We ran r2SCAN meta-GGA on a (11-20)-oriented B1 In1 N1 Sb1 surface (#156) (5.4 Å thick) and found that its vacuum work function is 4.6 eV.

When a (111)-oriented L12 VPt3 surface (6.7 Å thick) is calculated with DFT (PBEsol), the vacuum work function is 5.4 eV.

We ran PBE+D4 on a (11-20)-oriented Cu2 La1 surface (#191) (8.5 Å thick) and found that its vacuum work function is 3.4 eV.

We ran DFT (PBE) on the (001) surface of NiB (Cmcm) (10.4 Å film) and found that its vacuum work function is 5.2 eV.

We ran DFT (PBEsol) on a (10-10)-oriented N3 Nb1 Ta2 surface (#189) (18.0 Å thick) and found that its vacuum work function is 4.7 eV.

When a (110)-oriented Nb1 Ta1 Tc2 surface (#225) (9.0 Å thick) is calculated with DFT (PBEsol), the vacuum work function is 4.9 eV.

We ran SCAN on a (0001)-oriented trigonal tellurium surface (9.9 Å thick) and found that its vacuum work function is 4.5 eV. In the lab, Te (P3121) shows a work function of 4.73 eV (approximate, photoelectric threshold).

When a (110)-oriented Al1 Hf3 N1 surface (#63) (12.6 Å thick) is calculated with DFT (PBEsol), the vacuum work function is 3.5 eV.

We ran r2SCAN meta-GGA on a (11-20)-oriented Pt1 Ru1 surface (#187) (8.2 Å thick) and found that its vacuum work function is 5.0 eV.

We ran DFT (PBEsol) on a (110)-oriented Fe2 Ti1 V1 surface (#123) (8.1 Å thick) (remark: doubtful) and found that its vacuum work function is 4.5 eV.

When the (110) surface of BaCa (Pm-3m) (13.1 Å film) is calculated with DFT (PBEsol), the vacuum work function is 2.5 eV.

When the neutral point defect V_{Ge} in a sheet of GST124 (GeSb2Te4) (cell size N_atoms = 28) is calculated with WC (remark: doubtful), the vacuum work function is 4.5 eV.

We ran HSEsol on a (11-20)-oriented hexagonal tungsten(VI) oxide surface (#191) (4.9 Å thick) and found that its vacuum work function is 6.2 eV. In the lab, WO3 (P21/c) shows a work function of 6.8 eV (photoemission spectroscopy).

We ran vdW-DF2 on a (001)-oriented rock-salt hafnium monocarbide surface (6.9 Å thick) and found that its vacuum work function is 3.9 eV. In the lab, HfC (Fm-3m) shows a work function of 3.4 eV.

When a freestanding sheet of graphite (carbon) (#194) (3 ML) is calculated with DFT-LDA (remark: doubtful), the vacuum work function is 4.5 eV. Experimentally, C (graphene, P63/mmc) has a work function of 4.5 eV (monolayer, UPS).

When a film with its surfaces parallel to the (0001) planes of antimony (Sb) (slab thickness of about 11 Å) is calculated with DFT (PBE) (remark: doubtful), the vacuum work function is 4.5 eV.

We ran DFT (PBE) on the (11-20) surface of TiCoNi2Al2 (P3m1) (4.1 Å film) and found that its vacuum work function is 4.6 eV.

When a (001)-oriented monoclinic Cr3S4 surface (5.4 Å thick) is calculated with DFT (PBE), the vacuum work function is 5.3 eV.

When a (100)-oriented Co1 Fe1 surface (#65) (4.2 Å thick) is calculated with DFT (PBEsol), the vacuum work function is 4.1 eV.

When a (010)-oriented Si4 Ti1 V1 surface (#38) (3.5 Å thick) is calculated with DFT (PBE), the vacuum work function is 4.6 eV.

When a freestanding sheet of Se8 Ta3 V1 (#12) (2 ML) is calculated with PBE+D3(BJ), the vacuum work function is 4.9 eV.

We ran DFT (PBEsol) on the (10-10) surface of CoAl (P63/mmc) (4.6 Å film) (remark: doubtful: the cells may differ in a second way, such as a distortion that only some of them made, so their differences needn't come from the stated change) and found that its vacuum work function is 4.6 eV.

We ran DFT (PBEsol) on a (110)-oriented Au1 In1 surface (#123) (13.0 Å thick) and found that its vacuum work function is 4.4 eV.

We ran BLYP on a (110)-oriented Ge1 Mo1 Si1 surface (#107) (9.2 Å thick) and found that its vacuum work function is 3.9 eV.